Within r²SCAN0, the lithium niobium oxide LiNb3O8 in No. 14 is found to have a lattice constant a of 7.434 Å, a lattice constant b of 4.995 Å, a lattice constant c of 15.233 Å and a cell angle β of 107.41 degrees. Experimentally, it has a = 7.456 Å (powder X-ray diffraction, on the paper's own axes).
Ba4Ge3S9Cl2 in P63 was studied in r²SCAN+D4, where its lattice constant a equals 9.826 Å and its lattice constant c equals 12.092 Å. When it is measured, a = 9.82, c = 12.054 Å (293 K, diffraction).